Simulation summary

PBEsol gives hafnium zirconium copper nitride (Hf2ZrCuN) [P4/mmm, #123] (remark: without LO-TO splitting) a top zone-centre optical mode of 635 cm⁻¹.
HSE06 predicts that iron bismuth telluride (FeBiTe) [P21/c, #14] (remark: doubtful: the cells may differ in a second way, such as a distortion that only some of them made, so their differences needn't come from the stated change; without LO-TO splitting) has a top zone-centre optical mode of 297 cm⁻¹.
PBEsol gives tetragonal perovskite SrRuO3 [I4/mcm, #140] (-0.5% equibiaxial strain in (110)) (remark: without LO-TO splitting) a top zone-centre optical mode of 687 cm⁻¹.
PET-OMat-S (machine-learned potential) predicts that beryllium copper aluminum telluride (Be2CuAlTe4) [I-42m, #121] (under an applied pressure of 3 GPa) (remark: without LO-TO splitting) has a top zone-centre optical mode of 488 cm⁻¹.
r²SCAN gives Sn7S2Se2Te3 [C2/m, #12] (cell parameters taken from Pb7S2Se2Te3) (remark: without LO-TO splitting) a top zone-centre optical mode of 170 cm⁻¹.
HSEsol gives InTiZnGa intermetallic [Pmmm, #47] (remark: without LO-TO splitting) a top zone-centre optical mode of 263 cm⁻¹.
PBEsol gives HfIr2Ga [I4/mmm] (-2.4% biaxial strain in the (001) plane, other dimensions held) (remark: without LO-TO splitting) a top zone-centre optical mode of 219 cm⁻¹.
PET-MAD-S 1.6 (machine-learned potential) predicts that Cd2HfO4 [C2/m] (remark: without LO-TO splitting) has a top zone-centre optical mode of 686 cm⁻¹.
r²SCAN gives Mn6ZnGaSn4 intermetallic [P6/mmm, #191] (remark: doubtful; without LO-TO splitting) a top zone-centre optical mode of 303 cm⁻¹.
r²SCAN gives TaW2B6 [R-3m] (-1.5% uniaxial strain along [11-20], other dimensions held) (remark: without LO-TO splitting) a top zone-centre optical mode of 931 cm⁻¹.
r²SCAN gives CuGa3P2Te2 [P-4m2, #115] (remark: without LO-TO splitting) a top zone-centre optical mode of 348 cm⁻¹.
PBEsol predicts that CaZrBi2 [R-3m] (remark: without LO-TO splitting) has a top zone-centre optical mode of 183 cm⁻¹.
r2SCAN+D3(BJ) predicts that 3R-WS2 [R3m] (-2.4% uniaxial strain along [1-100], other dimensions held) (remark: without LO-TO splitting) has a top zone-centre optical mode of 445 cm⁻¹. In experiments on unstrained WS2 (P63/mmc), the highest zone-centre phonon is 438.3 cm⁻¹ (powder, 300 K, infrared reflectance).
PET-MAD-S 1.6+D3(BJ) (machine-learned potential) predicts that Cu2CdSiSSe3 [Cm] (+1.6% uniaxial strain along [100], other dimensions held) (remark: without LO-TO splitting) has a top zone-centre optical mode of 442 cm⁻¹.
HSE06+D3(BJ) predicts that CeOHI [R-3m, #166] (remark: without LO-TO splitting) has a top zone-centre optical mode of 1178 cm⁻¹.
r²SCAN gives Ti4Fe [I4/m] (remark: without LO-TO splitting) a top zone-centre optical mode of 283 cm⁻¹.